## Bi<sub>6</sub>PbTe<sub>10</sub> [R-3m, no. 166], (0001) plane strained biaxially by -0.75%
PBE+D3(BJ) results
volume: 33.3 Å³/atom
measured: unstrained Bi6PbTe10 (R-3m): volume = 33.75 Å³/atom (diffraction)

## ordered CdSe<sub>0.5</sub>Te<sub>0.5</sub> [R3m, no. 160]
PET-OMAD-S (machine-learned potential) results
volume: 31.1 Å³/atom

## ordered InP<sub>0.2</sub>As<sub>0.8</sub> [I-4, no. 82]
GFN1-xTB (tight binding) results
volume: 27.8 Å³/atom

## hafnium disulfide [P2<sub>1</sub>/c, no. 14]
PET-OMat-S (machine-learned potential) results
volume: 20.5 Å³/atom

## cubic strontium stannate, under 5 GPa
GGA-PBE results
remark: doubtful
volume: 13.4 Å³/atom
measured: SrSnO3 (Pnma) at ambient pressure: volume = 13.07 Å³/atom (diffraction)

## ordered SnS<sub>0.75</sub>SeTe<sub>0.25</sub> [P3m1, no. 156], +1.5% uniaxial strain parallel to [0001]
rev-vdW-DF2 results
volume: 26.0 Å³/atom

## ordered FeS<sub>0.5</sub>Se<sub>0.5</sub> [P-6m2, no. 187], under 4 GPa
LDA results
volume: 12.2 Å³/atom

## CoMnNi<sub>6</sub> [C2/m, no. 12], (001) plane strained biaxially by +1%
MEAM (force field) results
volume: 11.3 Å³/atom

## ordered Hg<sub>0.5</sub>Zn<sub>0.5</sub>Se [P3m1, no. 156]
GGA-PBEsol results
volume: 25.6 Å³/atom

## ordered W<sub>0.25</sub>Mo<sub>0.75</sub>Te<sub>2</sub> [Imm2, no. 44], (010) plane strained biaxially by -0.5%
rev-vdW-DF2 results
volume: 25.2 Å³/atom

## SnGe3Si2N8 [Pm]
MACE-MPA-0 (machine-learned potential) results
volume: 12.6 Å³/atom

## CuNb<sub>2</sub>Ru [P4/mmm, no. 123]
rev-vdW-DF2 results
volume: 15.5 Å³/atom

## TiWAl [Fmm2], -1.6% uniaxial strain along [010]
GGA-PBEsol results
volume: 15.5 Å³/atom

## S<sub>7</sub>SeSn<sub>3</sub>V [P3m1, no. 156], (0001) plane strained biaxially by -2%
rev-vdW-DF2 results
volume: 21.6 Å³/atom

## copper
GGA-PBEsol results
volume: 11.4 Å³/atom
measured: volume = 11.83 Å³/atom (diffraction)

## NbNi<sub>3</sub> [Pm-3m, no. 221], under 7.5 GPa
GGA-PBEsol results
volume: 11.6 Å³/atom
measured: NbNi3 (Pmmn) at ambient pressure: volume = 12.44 Å³/atom (diffraction)